First-principles data

Formula	Space group	System	Theory	Remark	Volume [Å³ per atom]	measured
Sr2CoTl2O6	Cmce	-	PBE+U	-	15.1	-
niobium aluminum telluride (Nb$_{4}$AlTe$_{8}$)	F$\bar{4}$3m	-	optB88-vdW	-	27.8	-
B$_{2}$NP	Pmm2	-	GFN1-xTB (tight binding)	doubtful	11.8	-
Mn6Ni16As7	Fm-3m	-	PBE	-	12.5	volume 12.77 Å³/atom (diffraction)
ordered FeSe$_{0.5}$Te$_{0.5}$	P$\bar{6}$m2	-3% uniaxial strain along [1-100]	PBEsol	-	15.9	-
AgFeO$_{2}$ (silver iron oxide)	Cmcm	-	PBE	-	12.7	AgFeO2 (R-3m): volume 12.39 Å³/atom (diffraction)
PbSiGe2	P3m1	-1% biaxial strain in the (11-20) plane	PBEsol	-	25.7	-
rock-salt titanium(III) nitride	Fm$\bar{3}$m	+2.25% biaxial strain in the (001) plane	GFN1-xTB (tight binding)	-	9.4	unstrained TiN (Fm-3m): volume 9.49 Å³/atom (diffraction)
cesium lead tin bromide (Cs$_{2}$PbSnBr$_{6}$)	P4/m	-	PBEsol	-	38.5	-
orthorhombic palladium monogermanide	-	-	PBE	-	16.8	volume 15.75 Å³/atom (diffraction)
magnesium cadmium zinc oxide (MgCdZn$_{4}$O$_{6}$)	Cm	-1.6% uniaxial strain along [010]	SevenNet-l3i5+D3(BJ) (machine-learned potential)	-	12.7	-
Cs2Pb2Cl3Br3	Pmm2	-	SevenNet-l3i5 (machine-learned potential)	-	40.7	-
ZnSnN$_{2}$ (zinc tin nitride)	R$\bar{3}$m	-	PET-OMAD-S+D3(BJ) (machine-learned potential)	-	10.9	-
intermetallic Au$_{4}$In$_{7}$Bi	Amm2	+0.8% biaxial strain in the (100) plane	PBE	-	25.6	-
CoAl (cobalt monoaluminide)	P2$_{1}$3	+3.6% biaxial strain in the (111) plane	PET-OMat-S (machine-learned potential)	-	12.6	-
intermetallic Na$_{4}$CuTl$_{3}$	P$\bar{4}$m2	-	PBE	-	25.3	-
GeSb2Se4	R-3m	-	PBEsol	-	23.4	-
ScNbNi2	Pm	+1.2% uniaxial strain along [100]	PET-OMat-S (machine-learned potential)	-	15.4	-
AlGaNSb	Pc	+1% uniaxial strain along [001]	PBE	-	18.8	-
tantalum niobium oxide (TaNbO$_{5}$)	Pm	+1% biaxial strain in the (001) plane	PBEsol	-	14.0	-
In$_{3}$N$_{2}$As	Imm2	-	PBEsol	-	18.8	-
ordered Mg$_{0.2}$Zn$_{0.8}$S	R3m	-	LDA	-	19.3	-
rutile hafnium(IV) oxide	P4$_{2}$/mnm	+1% uniaxial strain along [110]	SevenNet-0+D3(BJ) (machine-learned potential)	-	12.6	unstrained HfO2 (P21/c): volume 11.53 Å³/atom (diffraction)
cubic SrSnO3	Pm-3m	-	PBEsol	-	13.3	SrSnO3 (Pnma): volume 13.13 Å³/atom (diffraction)
InB$_{4}$N$_{3}$As$_{2}$	Cm	-	rev-vdW-DF2	-	13.9	-
magnesium osmium hydride (Mg$_{2}$OsH$_{6}$)	Fm$\bar{3}$m	-1% biaxial strain in the (111) plane	SevenNet-0 (machine-learned potential)	-	8.2	-
SnSi5C6	C2	at 20 GPa	PBEsol	-	10.3	-
LaZnPO	P4/nmm	-1% biaxial strain in the (100) plane	PBE	-	18.0	-
niobium molybdenum nitride (Nb$_{5}$MoN$_{6}$)	P$\bar{6}$m2	-	PET-OMat-S (machine-learned potential)	-	11.0	-
MgCaO2	R-3m	-2% biaxial strain in the (11-20) plane	rigid-ion Morse (force field)	-	11.3	-
Ruddlesden-Popper Sr2ZrO4	I4/mmm	+2.4% biaxial strain in the (001) plane	revTPSS	-	16.2	-
beta-silver vanadium trioxide	Cm	-	PBE+U	-	13.1	AgVO3 (C2/c): volume 14.08 Å³/atom (diffraction)